CaHfF6 in No. 225 by PBEsol0+SOC -> calculated E_g^dir 10.35 eV
LaYCN2O2 in No. 156, at 10 GPa by GW (G₀W₀@PBE) -> calculated E_g^dir 5.229 eV
NaLiSrSiO4 in No. 82, -3% biaxial strain in the (001) plane, other dimensions held by B1WC -> calculated E_g^dir 6.916 eV
FrRbAg2Te2 in No. 164, at 4.5 GPa by HSE06 -> calculated E_g^dir 1.563 eV
Al2TeSe4 in I4/m, +1% biaxial strain in the (001) plane by r2SCAN+D3(BJ) -> calculated E_g^dir 2.078 eV
VNIBr3 in No. 2 by r2SCANh -> calculated E_g^dir 1.810 eV
MgCd5Se4Te2 in No. 156 by SCAN0 -> calculated E_g^dir 1.881 eV
lead hafnate (PbHfO3) in No. 160, -2.25% biaxial strain in the (0001) plane by HSE06 -> calculated E_g^dir 4.125 eV, E(ε) − E(0) 14.64 meV atom⁻¹, avg. in-plane stress (+ = tension) -7.195 GPa; vs lab value: unstrained PbHfO3 (perovskite, Pbam): band gap 3.4 eV (optical measurement)
ZnTeO4 in No. 13, at 8 GPa by RS-DDH -> calculated E_g^dir 3.981 eV
MgZn4O5 in I-4m2 by HSE06 -> calculated E_g^dir 2.791 eV; vs lab value: Zn0.8Mg0.2O (alloy, Fm-3m): smallest direct gap 4.73 eV (film, abstract says band gap)
AgCuBi2Se4 in No. 82, at 4 GPa by HSE06 -> calculated E_g^dir 1.439 eV
Cs2ZnF4 in No. 139, on the lattice of Fr2ZnF4 by HSE06 -> calculated E_g^dir 7.416 eV
PbS2 in Pnnm, on the lattice of PbSe2 by LC-ωPBE -> calculated E_g^dir 6.033 eV
GeSb2Se4 in R-3m by HSE06 -> calculated E_g^dir 0.419 eV
Cu3SbSe4 in No. 121 by HISS (remark: doubtful) -> calculated E_g^dir 0.801 eV; vs lab value: band gap 0.29 eV (roughly, a direct gap, at room temperature, by diffuse reflectance, on a polycrystal)
Lu4Se3S3 in Pmc21 by HISS -> calculated E_g^dir 1.940 eV
ordered AuIn0.5Ga0.5O2 in No. 51 by r²SCAN (remark: doubtful: the gap is so narrow that the bands may be crossed or inverted) -> calculated E_g^dir 0.237 eV
tellurium dioxide (TeO2) in No. 5 by HSE06 -> calculated E_g^dir 3.883 eV; vs lab value: TeO2 (alpha-TeO2 (paratellurite), P41212): smallest direct gap 3.79 eV (powder, diffuse reflectance spectroscopy)
CdHg4Se3Te2 in Imm2, +1.6% biaxial strain in the (001) plane, other dimensions held by B3PW91 -> calculated E_g^dir 0.419 eV
IrTeBr in No. 156, on the lattice of IrTeCl by rev-vdW-DF2 -> calculated E_g^dir 1.106 eV
Rb2LiRhBr6 in No. 164, +3% uniaxial strain along [11-20] by DD-r2SCANH -> calculated E_g^dir 4.373 eV
ordered Ga0.75Al0.25P0.25As0.75 in No. 38, +1.5% biaxial strain in the (001) plane by MS-B86bl -> calculated E_g^dir 0.924 eV
CsCu2RhCl6 in R-3, at 6 GPa by HSE06 -> calculated E_g^dir 2.266 eV
RbInO2 in R-3m by M06-HF -> calculated E_g^dir 10.84 eV
Sr6SeTe3S2 in C2 by HSE06 -> calculated E_g^dir 2.986 eV
phase III potassium nitrate, +0.5% biaxial strain in the (10-10) plane by WC -> calculated E_g^dir 3.048 eV
CuScSe2 in No. 156 by r²SCAN -> calculated E_g^dir 1.692 eV
CsKAs2O4 in C2 by optB86b-vdW -> calculated E_g^dir 2.810 eV
CaCuP in P63/mmc by HSE06 (remark: doubtful) -> calculated E_g^dir 1.518 eV
Zr2SnS6 in No. 12, on the lattice of Zr2TiS6 by TASK -> calculated E_g^dir 1.756 eV
Mg2Al2S3Te2 in No. 164 by HLE17 -> calculated E_g^dir 3.323 eV
Ag2SiS3 in No. 9, at 4 GPa by r2SCANh -> calculated E_g^dir 2.798 eV